Computed values

1. Co4B3P [P21/m]: r²SCAN density 7.16 g/cm³, crystal binding energy relative to isolated atoms 5.39 eV atom⁻¹, DOS(E<sub>F</sub>) 0.242 per eV per atom
2. LiCo<sub>2</sub>CrO<sub>4</sub> [P-1]: r²SCAN+U E<sub>form</sub> -1.78 eV atom⁻¹
3. LuNi<sub>3</sub>B<sub>2</sub> [P6/mmm]: r²SCAN average volume per atom 10.7 A^3/atom
4. ZnMn<sub>2</sub>OF<sub>4</sub> [Imm2]: r²SCAN+U maximal altermagnetic spin-splitting energy 0.13 eV, mean altermagnetic band splitting 0.027 eV, energy of the lowest non-altermagnetic order relative to the lowest altermagnetic order 5.1 meV per magnetic atom
5. Rb<sub>2</sub>Mn<sub>3</sub>Te<sub>4</sub> [Ccce]: r²SCAN+rVV10 magnetic moment 0.00 μB/atom
6. Ca<sub>5</sub>PdCd<sub>2</sub> [Fmmm]: r²SCAN E<sub>form</sub> -0.39 eV atom⁻¹
7. TiVF6 [R-3]: r²SCAN+U energy of the lowest non-ferromagnetic order relative to the ferromagnetic state 9 meV per magnetic atom
8. Li<sub>3</sub>B<sub>2</sub>O<sub>4</sub>F [Ibam]: r²SCAN density 2.32 g/cm³, crystal binding energy relative to isolated atoms 5.57 eV atom⁻¹
9. Hg<sub>2</sub>SnSe<sub>4</sub> [I-4]: HSEsol calculated smallest direct band-gap energy E<sub>g</sub>,dir 0.97 eV, density 7.15 g/cm³, energy above the lowest-energy combination of other phases 0 meV per atom; vs lab value: density = 7.03 g/cm³ (thiogallate (defect chalcopyrite))
10. CsP<sub>2</sub>N<sub>3</sub>F<sub>2</sub> [P31m]: r²SCAN shear elastic modulus 32 GPa, E 74 GPa
11. AlPO<sub>4</sub>-34 [R-3]: HSE06 calculated smallest direct band-gap energy E<sub>g</sub>,dir 7.51 eV
12. rhombohedral LaFeO3 [R-3c], transition: Néel: r²SCAN+U fit to orders, mean field mean-field Néel temperature T_N from energy mapping 930 K
13. La<sub>3</sub>Mn<sub>2</sub>NbO<sub>9</sub> [P-3m1]: r²SCAN+U magnetic moment 0.00 μB/atom
14. Mg<sub>2</sub>Rh [I4/mmm]: GGA-PBE E<sub>form</sub> -0.41 eV atom⁻¹
15. SrCuSbOSe<sub>2</sub> [P2<sub>1</sub>/m]: r²SCAN+rVV10 average volume per atom 20.8 A^3/atom
16. Li<sub>7</sub>SbS<sub>2</sub> [P3m1]: HSE06 calculated smallest direct band-gap energy E<sub>g</sub>,dir 1.46 eV
17. RbSb<sub>2</sub>Se<sub>4</sub> [P-1]: HSE06 calculated E<sub>gap</sub> 1.59 eV
18. Y<sub>3</sub>Mg<sub>2</sub>N<sub>4</sub>Cl [P-3m1]: r²SCAN density 4.53 g/cm³, energy above the lowest-energy combination of other phases 30 meV per atom, crystal binding energy relative to isolated atoms 5.32 eV atom⁻¹
19. Sc<sub>2</sub>SnF<sub>8</sub> [Cmcm]: r²SCAN+rVV10 calculated E<sub>gap</sub> 3.90 eV
20. CsSrScBr<sub>6</sub> [I-4]: r²SCAN+rVV10 magnetic moment 0.00 μB/atom
21. Sr<sub>2</sub>LuAsO<sub>6</sub> [C2/m]: r²SCAN electronic dielectric permittivity ε<sub>el</sub> (r2SCAN meta-GGA) 3.89
22. Gd<sub>4</sub>Au<sub>5</sub>Sn<sub>3</sub> [P-43m]: r²SCAN density 10.69 g/cm³, energy above the lowest-energy combination of other phases 89 meV per atom, crystal binding energy relative to isolated atoms 4.39 eV atom⁻¹, DOS(E<sub>F</sub>) 0.36 per eV per atom
23. In2SiCl6 [Fm-3m]: r²SCAN+rVV10 density 3.57 g/cm³, energy above the lowest-energy combination of other phases 87 meV per atom, crystal binding energy relative to isolated atoms 3.21 eV atom⁻¹
24. BaMn(CO<sub>3</sub>)<sub>2</sub> [R-3c]: r²SCAN maximum on-site magnetic moment 4.23 μ_B, saturation magnetization 0.00 T, energy of the lowest non-ferromagnetic order relative to the ferromagnetic state -12 meV per magnetic atom
25. HgBF4 [C2]: r²SCAN average volume per atom 15.2 A^3/atom
26. CsPb2InSe4 [Cmcm]: r²SCAN+rVV10 average volume per atom 32.4 A^3/atom
27. Be2(HSO4)2(SO4) [P1]: GGA-PBE average volume per atom 12.8 A^3/atom
28. rhombohedral AgBiSe<sub>2</sub>: r²SCAN+rVV10 calculated E<sub>gap</sub> 0.44 eV; vs lab value: AgBiSe2 (P-3m1): band gap = 0.6 eV (at an unstated temperature)
29. UNiAs [P6<sub>3</sub>/mmc]: r²SCAN maximum on-site magnetic moment 2.49 μ_B, saturation magnetization 0.54 T, magnitude of the spin polarisation P at the Fermi energy 36 %, energy of the lowest non-ferromagnetic order relative to the ferromagnetic state 20 meV per magnetic atom
30. Sr<sub>3</sub>Ir<sub>4</sub>Zn<sub>8</sub> [I4/mmm]: r²SCAN+rVV10 bulk modulus B 83 GPa
31. Na<sub>2</sub>PdBr<sub>5</sub> [P-1], gap: HSE06, wavelength: 589, thickness: 500: r²SCAN+rVV10 with independent particles and HSE06's gap high-frequency dielectric constant ε<sub>∞</sub> in the independent-particle approximation 8.83
32. Na2TiSbO5F [Pc]: r²SCAN density 4.66 g/cm³, energy above the lowest-energy combination of other phases 35 meV per atom, crystal binding energy relative to isolated atoms 4.89 eV atom⁻¹